Simulation summary

Sn2SSe, 2D sheet / LDA / electron affinity 3.6 eV
Cs2SnI6 [Fm-3m] / GGA-PBE (remark: without LO-TO splitting) / highest zone-center phonon 150 cm⁻¹
LuLaTe6 [Amm2], uniaxial [100] strain of +2.4% / LDA / density of states within about 0.2 eV of the Fermi level 0.268 states/eV per atom
2H-tungsten diselenide [P63/mmc], (0001)-plane biaxial strain: -2% / rev-vdW-DF2 (remark: without LO-TO splitting) / highest zone-center phonon 306 cm⁻¹; vs measured: unstrained WSe2 (P63/mmc): highest zone-centre phonon = 310 cm⁻¹ (resonant Raman scattering)
B2 IrAl / GGA-PBEsol / bulk modulus 250 GPa
AlBN2 [P-6m2], at 2 GPa / LDA (VWN) (remark: doubtful) / hole mass (harmonic mean over directions) 1.850 m_e
orthorhombic germanium monosulfide [Pnma], (100)-plane biaxial strain: -1.5% / rev-vdW-DF2 / computed band gap 0.8 eV; vs measured: unstrained GeS (Pnma): band gap = 1.8 eV (300 K)
alpha-TiNBr [Pmmn], -3% uniaxial strain along [001] / vdW-DF-C09 / volume 17 Å³ per atom; vs measured: unstrained TiNBr (Pmmn): volume = 18.26 Å³/atom (diffraction)
zeta-niobium pentoxide, uniaxial [010] strain of -1.6% / GGA-PBE / electron effective mass 1.17 electron masses; vs measured: Nb2O5 (α): electron mass = 4 m_e (oxygen-deficient, n-type, Seebeck effect)
manganese(II) chloride (MnCl2) [P-3m1] / LDA (remark: not the ground state) / formation energy -1.2 eV per atom; vs measured: MnCl2 (scacchite, R-3m): formation enthalpy = -481.3 kJ/mol, or -1.663 eV/atom (298.15 K)
SnSi2C3 [P3m1], (0001)-plane biaxial strain: -2% / PBEsol0 / computed smallest direct gap 3.307 eV
MgCd2ZnS4 [P3m1], uniaxial [11-20] strain of +0.8% / mBJ / computed band gap 2.9 eV
TiHf2CN2 [P-3m1] / GGA-PBEsol / computed band gap 0.0 eV
CrNbCN [R3m] / PET-OMat-S (machine-learned potential) / bulk modulus 256 GPa
K2AgGaCl6 [Fm-3m], -1.5% biaxial strain in the (111) plane, other dimensions held / GGA-PBEsol / mean distance to the nearest neighbour 2.606 Å / shortest distance from Cl to its first shell of neighbours 2.361 Å / longest distance from Cl to its first shell of neighbours 2.579 Å
MnFe [Pm-3m], uniaxial [111] strain of -1.5% / MEAM (force field) / energy relative to the unstrained cell 2.302 meV/atom / uniaxial stress, positive in tension -4.159 GPa